First-principles data

At the DFT-PBEsol level, ordered Zn$_{0.4}$Cd$_{0.6}$S$_{0.2}$Te$_{0.8}$ in Cm (remark: doubtful: it relaxed to a cell whose proportions differ from the given one's by over 8%) shows an electron effective mass m* of 0.07 m_e. At the DFT (r2SCAN) level, Y$_{4}$C$_{2}$Te in P2$_{1}$/m shows an electronic DOS in a window of about ±0.4 eV centered on the Fermi energy of 0.465 states/eV per atom. According to DFT-PBEsol, a Si$_\text{C}$ center in TaTiC$_{2}$ in I4$_{1}$/amd (on 1 of 16 sublattice sites) has an electronic DOS in a window of about ±0.4 eV centered on the Fermi energy of 0.299 states/eV per atom. At the HSEsol level, a Ti$_\text{Pd}$[0] center (14-fold site) in Pd$_{4}$Ti$_{3}$ in R-3 (28-site supercell) shows an electronic DOS in a window of about ±0.4 eV centered on the Fermi energy of 0.650 states/eV per atom. At the MS-B86bl level, an As$_\text{Te}$ center in MgTe in R-3m (on 1 of 14 sublattice sites) (remark: doubtful: it includes the strain energy of another functional's geometry) shows a ΔE$_{sub}$ of 1.87 eV. At the DFT (r2SCAN) level, the (100) surface of TaPt2Ni in Pmmn (6.6 Å film) shows a mean NN distance of 2.627 Å, a vertical distance between the film's topmost and bottommost nuclei of 4.404 Å and a minimum nearest-neighbour distance of 2.593 Å. According to DFT-PBEsol, a Mg$_\text{Au}$[0] center in Au$_{2}$Mg$_{4}$Ca in P4$_{2}$/mnm (28-site supercell) has an electronic DOS in a window of about ±0.4 eV centered on the Fermi energy of 0.429 states/eV per atom. At the DFT (r2SCAN) level, YLa$_{3}$O$_{6}$ in Cm (remark: doubtful) shows a directionally averaged hole effective mass (harmonic mean) of 2.207 m_e. According to DFT (r2SCAN), Mg2Zn4S5Se in Cm has a cell parameter a of 14.47 Å, a unit-cell parameter b of 3.906 Å and a unit-cell parameter c of 9.310 Å. At the SevenNet-0 (machine-learned potential) level, Y$_{8}$ON$_{3}$ in C222 shows a highest Γ-point phonon frequency of the simulation cell of 406.4 cm⁻¹ and an energy of mixing ΔE$_{mix}$ (reference states: Y$_{2}$O and Y$_{2}$N, both in space group I41/amd) of 5.298 meV per atom. According to MACE-MPA-0+D3(BJ) (machine-learned potential), UB2O6 in C2 has an atomic volume of 13.4 Å³/atom. In experiments on it, the volume is 12.88 Å³/atom (296 K, diffraction). At the hybrid DFT (HSE06) level, the (11-20) surface of Ga2Al3PAs4 in R3m (4.0 Å film) shows a computed energy gap of 2.55 eV. According to PET-OMat-S (machine-learned potential), the (11-20) surface of ZnMg$_{5}$ in P-6m2 (slab thickness = 7.8 Å) has a specific surface energy of 0.62 J m-2. According to DFT (r2SCAN), VTi$_{3}$O$_{8}$ in Immm has an average distance from Ti to its 6 nearest neighbors of 1.959 Å. According to WC, Sr$_{3}$As$_{2}$ in P-3m1 (remark: doubtful: it includes the strain energy of another functional's geometry) has an E$_{form}$ of -1.23 eV/atom. In the lab, Sr3As2 (phase not stated) shows a formation enthalpy of -147.3 kcal/mol (298 K). According to DFT (r2SCAN), a Fe$_\text{Si}$ center in Ru$_{2}$Si in Pnma (on 1 of 8 sublattice sites) has a ΔE$_{sub}$ of 2.22 eV.